NdNiSb2 (space group P4/nmm)
functional: PBEsol+SOC
magnetic moment: 0.82 Bohr magnetons per atom

YCu2O4 (space group I41/a)
functional: MACE-MPA-0 (machine-learned potential)
K0: 148 GPa

Sr3Pd2As3 (space group P21/m), neutral As_Pd center, 32 atoms/cell
functional: r²SCAN
mean outward relaxation of the nearest neighbours around the defect: 0.181 Å
largest atomic shift in the host crystal: 0.228 Å

LaCu2P2(100) surface (space group P4/nmm), film 6.3 angstroms in thickness
functional: r²SCAN
E_vac − EF: 3.89 eV

ScCuOS(100) surface (space group P4/nmm), film 7.2 angstroms in thickness
functional: HSE06
remark: doubtful: the cells may differ in a second way, such as a distortion that only some of them made, so their differences needn't come from the stated change
VBM depth below vacuum: 4.62 eV

Hf2MnIr(110) surface (space group P4/mmm), film 11.2 angstroms in thickness
functional: LDA
electronic DOS in a window of about ±0.2 eV centered on the Fermi energy: 0.645 states/eV per atom
spin polarisation near the Fermi level: -34.65 %
largest local spin magnetic moment μ_spin: 2.869 μB

Hf6Al2N (space group Fm-3m), neutral H interstitial, 36-atom cell
functional: r²SCAN-L
electronic DOS in a window of about ±0.4 eV centered on the Fermi energy: 0.707 states/eV per atom

Pb7S5Se2 (space group P-1)
functional: HSE06
calculated largest spacing between adjacent energy levels near the Fermi level: 0.841 eV
calculated energy gap between occupied and unoccupied states: 0.841 eV

ZrRh5Al4, (101) slab, around 9 Å in thickness, indices relative to the ordered structure's axes, outermost Al exchanged for Ga
functional: HSE06
electronic DOS in a window of about ±0.2 eV centered on the Fermi energy: 0.311 states/eV per atom

AuCuIn (space group I4mm)
functional: PBEsol
electronic DOS in a window of about ±0.4 eV centered on the Fermi energy: 0.291 states/eV per atom
GH: 19.64 GPa
Hill-averaged Young's modulus: 55.78 GPa
c11: 117.8 GPa
c12: 107.7 GPa
c13: 112.0 GPa

CaCu3O4 (space group Cmmm), S_O center, doped with 12.5% sulfur
functional: LDA
net spin magnetisation per cell: 0.000 μB
largest local spin magnetic moment μ_spin: 0.001 μB

ordered Ga0.5Al0.5P (space group P3m1), Pb_Al center (site 3 of 4), 1 out of 16
functional: r²SCAN+rVV10
remark: doubtful: the moment doesn't fit the electron count, so bands are partly filled on this k-mesh
net spin magnetisation per cell: 0.555 μB
largest local spin magnetic moment μ_spin: 0.069 μB

H2Cd2SO6 (space group C2/c), Ga_Cd center, 1 out of 8
functional: r²SCAN
a-axis length: 11.53 Å
length of lattice vector b: 7.682 Å
unit-cell parameter c: 6.495 Å
average nearest-neighbor distance at the 8-coordinate dopant site: 2.156 Å
change in average atomic volume: -1.042 %

LaPt3Sn (space group P2), Ga_Sn center, 1 out of 6
functional: r²SCAN
substitution energy E_sub: -0.32 eV

MgAuO2 (space group Cmmm)
functional: r²SCAN
remark: doubtful: two programs disagree under PBEsol
mean nearest-neighbor separation: 2.054 Å
length of lattice vector b: 11.22 Å
mean interatomic distance between gold and its 2 nearest neighbouring atoms: 2.058 Å

Ba2Se3(010) surface (space group Cmc21), film 4.4 angstroms in thickness
functional: r²SCAN
remark: doubtful: it includes the strain energy of another functional's geometry
surface formation energy: 0.26 J/m²

TaNb2W3(110) surface (space group P4/mmm), film 6.8 angstroms in thickness
functional: HSE06
calculated bandgap energy: 0.00 eV

VNi3 (space group Pmmn), (100) surface, 6.1 Å film
functional: r²SCAN
surface formation energy: 2.44 J/m²

ullmannite-type IrSbSe(001) surface, film 6.2 angstroms in thickness
functional: HSE06
calculated bandgap energy: 0.92 eV

SrPtZn (space group Pnma), (010) surface, 4.4 Å film
functional: AM05
electronic DOS in a window of about ±0.2 eV centered on the Fermi energy: 0.241 states/eV per atom

LiSbO3 (space group R-3c)
functional: PBEsol
volume: 10.5 Å³ per atom
experiment: LiSbO3 (Pnna): volume = 10.78 Å³/atom (diffraction)

V4PdS8 (space group I-4m2)
functional: PBEsol+DMFT
largest paramagnetic-state d-shell local moment at long times: 0.716 μB
maximum equal-time d-shell moment: 1.935 μB

In5As3S3 (space group Pm), Cd_In center (next to 4 As), 1 out of 15
functional: TPSSh
calculated energy gap between occupied and unoccupied states: 0.000 eV

ZrPd3Ge2 (space group Pmc21), Bi substituting for Ge (next to 8 Pd and 1 Zr), 1 in 8
functional: r²SCAN
electronic DOS in a window of about ±0.4 eV centered on the Fermi energy: 0.529 states/eV per atom

AgBr3(11-20) surface (space group R-3m), film 12.5 angstroms in thickness
functional: revTPSS
remark: doubtful: it includes the strain energy of another functional's geometry
surface formation energy: 0.07 J/m²

Hf2ZrSn2Se10 (space group P-1)
functional: HSE06+D3(BJ)
calculated largest spacing between adjacent energy levels near the Fermi level: 0.549 eV
calculated energy gap between occupied and unoccupied states: 0.549 eV

Pt9Ag2Au4 (space group P-1)
functional: PET-OMAD-S (machine-learned potential)
GH: 46.98 GPa
Hill-averaged Young's modulus: 131.3 GPa
max. Γ phonon freq. (computed cell): 179.6 1/cm
ΔH_mix relative to Pt3Au2 (R-3m) and Pt3Ag2 (R-3m): -5.578 meV/atom
Poisson's ratio (Voigt–Reuss–Hill average): 0.398
polycrystalline P-wave velocity: 3.770 km/s

CrMo2Co5 (space group Cmmm)
functional: r²SCAN
remark: doubtful
E_form: 0.20 eV/atom

FeCoNi4 (space group Pmm2)
functional: r²SCAN+rVV10
calculated bandgap energy: 0.00 eV

Hf3Zr2MnGaSb2 (space group Amm2)
functional: HSE06
E_form: -0.53 eV/atom

Nb3Mo2Ru, (010) slab, t_film ≈ 14 Å, surface ∥ parent {110}_cubic, outermost Ru → Ag
functional: PBEsol
electronic DOS in a window of about ±0.2 eV centered on the Fermi energy: 0.691 states/eV per atom

RuCoCu2Al6 (space group P3m1), neutral Al vacancy (site 4 of 6), 40-atom cell
functional: r²SCAN
electronic DOS in a window of about ±0.4 eV centered on the Fermi energy: 0.383 states/eV per atom